DFT results

1. Al4SiO8 (C2/m), temperature: 900: r²SCAN κL along c at 900 K (r2SCAN-BTE) 6.80 W m⁻¹ K⁻¹
2. (20-1)-oriented CsTaI6 surface (No. 15): r²SCAN+rVV10 surface energy per unit area 0.21 J m-2
3. MgGeN2 (I-42d), temperature: 300: HSE06 phonon thermal conductivity in the direction of highest conductivity at 300 K from HSE06 Boltzmann transport calculations 72.49 W m⁻¹ K⁻¹, average isotopically pure lattice thermal conductivity at 300 K (BTE, HSE06) 76.94 W m⁻¹ K⁻¹, fraction of the scattering of heat-carrying phonons arising from four-phonon (4ph) processes in an HSE06 Boltzmann transport calculation at 300 K 1.8 %, thermal-conductivity-weighted median phonon mean free path at 300 K from HSE06 BTE calculations 198.3 nm, κ_lat (a axis, 300 K, HSE06 BTE) 67.03 W m⁻¹ K⁻¹, κL along b at 300 K (BTE, HSE06) 67.03 W m⁻¹ K⁻¹
4. tribasic sodium phosphate (No. 218): r²SCAN clamped-ion dielectric permittivity ε(∞) 2.26, min. optical phonon freq. (Γ point) -70 cm-1, frequency of the highest optical mode at the Γ point (LO–TO splitting included) 1080 cm-1
5. Bi2BeO4 (No. 70): B3LYP calculated direct gap Eg^dir 3.26 eV, calculated electronic band gap Eg with SOC included 2.81 eV, volumetric mass density 8.26 g/cm^3, decomposition energy (negative if stable) 144 meV atom⁻¹
6. Cd3ZnTe4 (I-42m): PBEsol, with the gap widened to HSE06's ion-clamped dielectric constant (Eg increased to the HSE06 value) 7.3, total (electronic + ionic) dielectric constant with the gap shifted to that of HSE06 9.8
7. ilmenite NaSbO3 (R-3): r²SCAN bulk modulus B0 85 GPa
8. LaSnSbO6 (No. 149): r²SCAN volume per atom 14.3 Å3/atom
9. Pd3SnO8 (No. 31): AMSET without the carriers' screening of phonons (r²SCAN's bands fitted to HSE06's, with spin-orbit coupling) AMSET electron drift mobility at T = 900 K 3 cm² V⁻¹ s⁻¹, peak n-type thermoelectric power factor S²σ at 900 K from AMSET 21.5 μW/(cm K²), thermoelectric power from AMSET for 10¹⁹ electrons/cm³ at 900 K -615 μV K⁻¹, maximum figure of merit zT under electron doping at 900 K using an assumed lattice thermal conductivity 1.17, second-best-axis μn at 900 K computed with AMSET 2 cm² V⁻¹ s⁻¹, inverse electron lifetime due to polar phonons in the impurity-free crystal at 900 K 131.2 per ps
10. NaLi2PO4 (No. 31): r²SCAN volume per atom 10.4 Å3/atom [experiment: NaLi2PO4 (Pnma): volume 10.57 Å³/atom (diffraction)]
11. rocksalt yttrium monosulfide (No. 225): r²SCAN calculated VBM–CBM gap 0.00 eV [experiment: band gap 0 eV (a metal, no gap)]
12. Ac3BiFe4O12 (No. 146): r²SCAN+U, at 0 K, by one route spontaneous polarization 28.6 μC/cm2
13. Sb3AsO6 (No. 4): r²SCAN+rVV10 with the gap of HSE06, with independent particles optical constant k of the film at 193 nm 1.22, n (film, λ = 193 nm) 2.40
14. MgPt6Al (No. 225): r²SCAN volumetric mass density 17.03 g/cm^3, decomposition energy (negative if stable) 3 meV atom⁻¹, cohesive energy (E_coh) 5.59 eV per atom, density of states at the Fermi level 0.71 per eV per atom
15. molybdenum(VI) oxide (No. 146), gap: G0W0: the Bethe-Salpeter equation (on r²SCAN's bands) Eb^BSE (lowest singlet exciton) 0.981 eV, splitting between the lowest singlet and the lowest bright exciton 246 meV, energy spacing from the lowest singlet exciton (S1) to the first nondark one 0.000 meV, singlet–triplet energy gap ΔEST 301.4 meV
16. (010)-oriented MnCoZn2 surface (No. 71): r²SCAN electron work function 4.57 eV